First-principles data

Task: estimate the an estimate of Ce³⁺'s light (PBEsol ΔSCF and a learned potential's force constants, scaled to measurement) result for LaBiO2Cl2 in Pmma.
Answer: predicted energy of the 5d–4f luminescence of Ce³⁺ 3.22 eV